Simulation summary

Calculations on the (100) surface of BaPdO3 (C2/m) (9.7 Å film) with r²SCAN yield a computed minimum vertical band gap of 2.111 eV.
Calculations on a thin film exposing the (100) face of MgZn3O4 (about 11 Å thick, with Sn for the outermost Zn) with HSE12 yield a computed minimum vertical band gap of 3.141 eV.
Calculations on a Rb2CuAuCl2Br4(100) slab (I4/mmm) (7.4 Å film) with HISS yield a computed minimum vertical band gap of 1.994 eV.
With HSE12s, we obtain for a K2NaNbO4(100) slab (I-4) (5.7 Å film) a computed minimum vertical band gap of 5.210 eV.
With HSEsol+SOC, we obtain for a Hg3S2Se(11-20) slab (P3m1) (8.4 Å film) (remark: doubtful: the cells may differ in a second way, such as a distortion that only some of them made, so their differences needn't come from the stated change) a computed minimum vertical band gap of 1.387 eV.
Calculations on an InGa2As2Sb(010) slab (Cm) (4.2 Å film) with r²SCAN+D4 yield a computed minimum vertical band gap of 1.827 eV.
Experiment gives bulk ZnSnO3 (R-3) an optical gap of 3.7 eV (at an unstated temperature, by optical absorption). With LDA, we obtain for the (0001) surface of ilmenite-type ZnSnO3 (R-3) (4.7 Å film) a computed minimum vertical band gap of 2.513 eV.
With HSE06, we obtain for Ba2NH (P-3m1) a computed minimum vertical band gap of 2.440 eV.
With HSE06+D3, we obtain for a nanosheet of HfPt2S6 (R-3) (3 layers) a computed minimum vertical band gap of 2.383 eV.
With HISS, we obtain for a GaAlS3(010) slab (Pnma) (5.3 Å film) a computed minimum vertical band gap of 3.786 eV.
As measured, Li2CdSiS4 (orthorhombic, Pmn21) has a band gap of 3.76 eV. With MS-PBEl, we obtain for Li2CdSiS4 (I-4) a computed minimum vertical band gap of 4.013 eV.
Calculations on the (100) surface of AlB2P2As (I-4m2) (3.4 Å film) with GW (G₀W₀@r²SCAN) yield a computed minimum vertical band gap of 3.098 eV.
Calculations on a nanosheet of Si2Te2I (P-1) (2 layers) with r²SCAN+D3(BJ) yield a computed minimum vertical band gap of 2.030 eV.
Calculations on NbGaF6 (Fm-3m) with HSE06 yield a computed minimum vertical band gap of 4.101 eV.
Calculations on a Ga5NAs4(100) slab (Imm2) (3.8 Å film) with PBEsol yield a computed minimum vertical band gap of 1.931 eV.
Calculations on MgPb2Se3 (P-3m1) with SG4 yield a computed minimum vertical band gap of 0.380 eV.